DFT (r2SCAN) run on W3VS7Se in P3m1, trigonal (remark: doubtful: it includes the strain energy of another functional's geometry) finished: formation energy per atom = -0.89 eV/atom
MACE-MPA-0 (machine-learned potential) run on InGaScAs3 in I4mm finished: K_0 = 56 GPa
r2SCAN+D3(BJ)-ATM run on Mo4Se4TeS3 in Cm, monoclinic, uniaxial strain ∥ [100]: +3% finished: electron band mass = 0.60 m0
DFT (PBEsol) run on YSc2GaN4 in I-4m2, tetragonal finished: electron band mass = 0.25 m0
DFT (r2SCAN) run on ZrC in P6_3/mmc, hexagonal, P = 15 GPa finished: volume per atom = 12.3 Å³/atom; vs experiment: ZrC (Fm-3m) at ambient pressure: volume = 12.98 Å³/atom (298 K, diffraction)
DFT (PBEsol) run on Nb3Sn in P6_3/mmc, hexagonal finished: electronic density of states near the Fermi level (within about 0.2 eV) = 1.214 states/eV per atom
DFT (PBEsol) run on Mg2CdZnO4 in P4/mmm, tetragonal, biaxial ε_∥ = +1.5%, (001) plane finished: out-of-plane strain ε_⊥ for the (001) orientation = -1.279 %
DFT (PBE) run on Zn2SnGeN4 in Pc, at 5 GPa finished: calculated direct gap E_g,dir = 0.903 eV
DFT (PBEsol) run on In2BAs3 in P3m1, trigonal finished: electronic density of states near the Fermi level (within about 0.2 eV) = 0.069 states/eV per atom
DFT (LDA) run on ScTi3C4 in Cmmm, orthorhombic, biaxial ε_∥ = -1.5%, (010) plane finished: electronic density of states near the Fermi level (within about 0.2 eV) = 0.261 states/eV per atom
PET-OMAD-S (machine-learned potential) run on In2Sc3N5 in R-3m, rhombohedral finished: volume per atom = 11.7 Å³/atom
rev-vdW-DF2 run on Sn2PF in Pmn2_1, orthorhombic finished: direction-averaged hole mass m_h (harmonic mean) = 0.500 m0
DFT (PBE) run on TaVN2 in P4/mmm, tetragonal finished: mean Fermi velocity ⟨v_F⟩ = 4.744 10⁵ m/s
EAM (force field) run on PtCu2Al in Cmmm (remark: doubtful: it relaxed to a cell whose proportions differ from the given one's by over 8%) finished: wavenumber of the lowest-lying optical phonon at the Brillouin zone centre (negative if imaginary) = 70.12 cm^-1
DFT (PBE) run on CdIn2SiO6 in I4/m, tetragonal, using the MgIn2SiO6 cell parameters finished: calculated direct gap E_g,dir = 0.907 eV
DFT (PBE) run on ScGa2AlN4 in P-42m, tetragonal (remark: without LO-TO splitting) finished: ω_max(Γ) = 680 cm^-1
DFT (LDA) run on 1T-TiSe2 in P-3m1 finished: K_0 = 51 GPa
DFT (PBE) run on BaSrNb2O6 in P4/mmm, tetragonal finished: formation energy per atom = -2.84 eV/atom
RPBE run on TiGe2 in Immm, orthorhombic, using the TiSi2 cell parameters finished: calculated bandgap = 0.00 eV; vs experiment: unstrained TiGe2 (Fddd): band gap = 0 eV (metallic, no gap)
DFT (r2SCAN) run on La2LuAlO6 in C2/m, monoclinic finished: volume per atom = 12.8 Å³/atom
PBE0@PBE run on cubic BaCl2 in Fm-3m finished: calculated direct gap E_g,dir = 7.715 eV
rigid-ion Morse (force field) run on ZrTiO4 in Cm, monoclinic, uniaxial strain ∥ [010]: -0.8% finished: elastic strain energy = 0.747 meV atom⁻¹, axial stress under uniaxial loading (tensile positive) = -2.117 GPa
DFT (r2SCAN) run on Pb3ZrHf2O9 in Cm, monoclinic (remark: doubtful: it includes the strain energy of another functional's geometry) finished: formation energy per atom = -2.75 eV/atom
PBE0@PBE run on SnSe2, isolated sheet finished: CBM depth below vacuum = 4.72 eV
PET-OMat-S+D3(BJ) (machine-learned potential) run on In4SeS3 in P3m1, trigonal finished: volume per atom = 27.1 Å³/atom
Stillinger-Weber (force field) run on CdZnSSe in P3m1, -1% biaxial strain in the (0001) plane finished: volume per atom = 23.5 Å³/atom
SevenNet-0 (machine-learned potential) run on Y2VCrO6 in P4/mmm, tetragonal finished: wavenumber of the lowest-lying optical phonon at the Brillouin zone centre (negative if imaginary) = -198.8 cm^-1
GFN1-xTB (tight binding) run on SiSn in P-6m2, hexagonal finished: elastic constant C44 = 19.96 GPa, polycrystalline Poisson's ratio ν (Hill average) = 0.351, empirically predicted hardness H_V = 3.455 GPa, aggregate compressional wave velocity V_P = 4.721 km s⁻¹, transverse sound velocity v_t of the polycrystalline aggregate = 2.262 km s⁻¹, elastic-constant Debye temperature T_D = 251.6 K
DFT (PBE) run on YLuSi2O7 in C2, monoclinic, biaxially strained by +1.6% in the (001) plane, cell otherwise fixed finished: mean nearest-neighbor separation = 1.765 angstrom, shortest bond length from O to its first coordination sphere = 1.651 angstrom, largest O–ligand distance in the first coordination shell = 1.658 angstrom
MACE-MPA-0 (machine-learned potential) run on MgZn5O6 in Cm, monoclinic finished: volume per atom = 12.4 Å³/atom
DFT (r2SCAN) run on Sc3GaH12 in R-3m, rhombohedral finished: ρ = 1.399 g cm⁻³, mean nearest-neighbor separation = 1.852 angstrom, a = 7.312 angstrom, unit-cell parameter c = 16.66 angstrom, mean bond length between the Sc site and its 6 nearest neighbours = 1.952 angstrom
B3LYP run on PbGe3Se4 in Pm, -1.5% biaxial strain in the (001) plane finished: calculated bandgap = 1.45 eV